Computed values

crystal  space group  system  functional  remark  result  measured
InRhF6  R-3  -  N12  doubtful  mh* (harmonic average over directions) 6.657 m0  -
CdGaAsSe  R3m  -  r2SCAN  -  mh* (harmonic average over directions) 0.108 m0  -
MgZn4Te4Se  I-4  -  r2SCAN  -  mh* (harmonic average over directions) 0.282 m0; maximum zone-centre phonon frequency ω_max of the modelled cell 259.9 cm⁻¹; mixing energy relative to MgZn4Se5 and MgZn4Te5 in the I-4 structure 19.58 meV/atom  -
Li2TlAlSe4  I-4  -  vdW-DF-C09  -  mh* (harmonic average over directions) 0.477 m0; GH 12.77 GPa; Young's modulus (Voigt–Reuss–Hill average) 33.98 GPa; elastic stiffness coefficient c11 42.16 GPa; elastic stiffness coefficient c12 25.49 GPa  -
Ga2AlBN4  R3m  -  PBEsol  -  mh* (harmonic average over directions) 0.542 m0; GH 82.90 GPa; Young's modulus (Voigt–Reuss–Hill average) 220.3 GPa; elastic stiffness coefficient c11 302.9 GPa; elastic stiffness coefficient c12 208.9 GPa  -
SrGeN2  I-42d  -  PBEsol  -  mh* (harmonic average over directions) 0.865 m0; GH 57.79 GPa; Young's modulus (Voigt–Reuss–Hill average) 148.6 GPa; elastic stiffness coefficient c11 270.4 GPa; elastic stiffness coefficient c12 74.85 GPa  -
KRbSe  F-43m  -  r2SCAN  doubtful  mh* (harmonic average over directions) 2.849 m0  -
ScGe2NbO6  Amm2  -  PBEsol  -  mh* (harmonic average over directions) 0.807 m0; GH 32.27 GPa; Young's modulus (Voigt–Reuss–Hill average) 87.00 GPa; ν_VRH 0.348; longitudinal sound velocity vl (polycrystalline) 5.419 km s⁻¹  -
Fr2Na2TeSe  Imma  -  TASK  -  mh* (harmonic average over directions) 1.218 m0  -
Ca2CdZn3Se6  P3m1  -  r2SCAN  -  mh* (harmonic average over directions) 0.544 m0  -
InGa6As7  I-4m2  -  PBEsol  doubtful: the gap is so narrow that the bands may be inverted  mh* (harmonic average over directions) 0.043 m0  -
K3AuI2  I4/mmm  -  LDA  doubtful  mh* (harmonic average over directions) 4.247 m0  -
SnPb3Se2Te2  R3m  -  HSE06  doubtful  mh* (harmonic average over directions) 0.102 m0  -
In2Ga3AlP6  Pmm2  -  PBEsol  -  mh* (harmonic average over directions) 0.350 m0; GH 43.18 GPa; Young's modulus (Voigt–Reuss–Hill average) 109.4 GPa; ν_VRH 0.267; empirically predicted hardness HV 6.520 GPa  -
CsClF2  Pnnm  -  r2SCAN  -  mh* (harmonic average over directions) 4.323 m0  -
TiSn2S3Se3  P3m1  -  rVV10  doubtful: the gap is so narrow that the bands may be inverted  mh* (harmonic average over directions) 0.196 m0  -
Ba3OSe2  P-3m1  -  PBEsol  -  mh* (harmonic average over directions) 0.510 m0; GH 19.00 GPa; Young's modulus (Voigt–Reuss–Hill average) 50.22 GPa; elastic stiffness coefficient c11 63.58 GPa; elastic stiffness coefficient c12 42.75 GPa  -
half-Heusler TiCoSb  F-43m  +0.75% biaxial strain in the (001) plane  PBEsol  -  mh* (harmonic average over directions) 0.780 m0; strain energy 1.638 meV/atom; average in-plane normal stress (+ tensile, − compressive) 2.321 GPa  unstrained TiCoSb (half-Heusler C1b, F-43m): hole mass 1.9 m_e (single crystal, heavy holes, ARPES)
K2Na2Cu4Te3Se  Cm  -  PBEsol  doubtful: the gap is so narrow that the bands may be inverted  mh* (harmonic average over directions) 0.148 m0  -
LuInC3N6  R3c  -  r2SCAN+SOC  -  mh* (harmonic average over directions) 1.304 m0; mixing energy relative to Lu2C3N6 and In2C3N6 in the R-3c structure 7.609 meV/atom  -
Ba2CdO3  C2/c  -  PBEsol  -  mh* (harmonic average over directions) 2.187 m0; GH 28.25 GPa; Young's modulus (Voigt–Reuss–Hill average) 74.16 GPa; ν_VRH 0.313; longitudinal sound velocity vl (polycrystalline) 4.011 km s⁻¹  -
BaSe3  Cmcm  -  r2SCAN  -  mh* (harmonic average over directions) 0.420 m0; energy per atom referenced to the P-421m structure 57.87 meV/atom  -
Rb4HIBr2  P2/m  -  r2SCAN  doubtful  mh* (harmonic average over directions) 6.712 m0  -
Ba2LuO3Br  P4/nmm  -  PBEsol+D3(BJ)  -  mh* (harmonic average over directions) 1.394 m0  -